* lanthanum antimonide (LaSb) (#221), constrained to the LaAs lattice: HSE12s calculated band gap 0.00 eV [lab value: unstrained LaSb (NaCl type, Fm-3m): band gap 0 eV (a metal, no gap)]
* Sn<sub>3</sub>SiC (#46), under 4 GPa: DFT (PBEsol) calculated band gap 0.00 eV
* LaSO (#64), +2.4% [100]/[001] shear strain: GW (G₀W₀@r²SCAN) calculated band gap 3.07 eV [lab value: unstrained LaSO (Cmce): band gap 2.56 eV (powder, diffuse reflectance)]
* A15 Zr<sub>3</sub>Au, (111) biaxial strain, ε = -1.5%: r2SCAN meta-GGA calculated band gap 0.00 eV [lab value: unstrained Zr3Au (Pm-3n): band gap 0 eV (a metal, no gap)]
* BaLaO<sub>6</sub>I (#149): TASK calculated band gap 3.62 eV
* PuRh<sub>3</sub> (#221), (110) biaxial strain, ε = +1%: HSE06 hybrid DFT calculated band gap 0.00 eV [lab value: unstrained PuRh3 (AuCu3 type, Pm-3m): band gap 0 eV (metallic, no gap)]
* In<sub>3</sub>Al<sub>3</sub>P<sub>2</sub>Sb<sub>3</sub>As (#1), constrained to the In<sub>3</sub>Ga<sub>3</sub>P<sub>2</sub>Sb<sub>3</sub>As lattice: HSE06 hybrid DFT calculated band gap 1.10 eV
* ordered Cd<sub>0.2</sub>Hg<sub>0.6</sub>Mg<sub>0.2</sub>Se (#160), under 1.5 GPa: mTASK calculated band gap 0.60 eV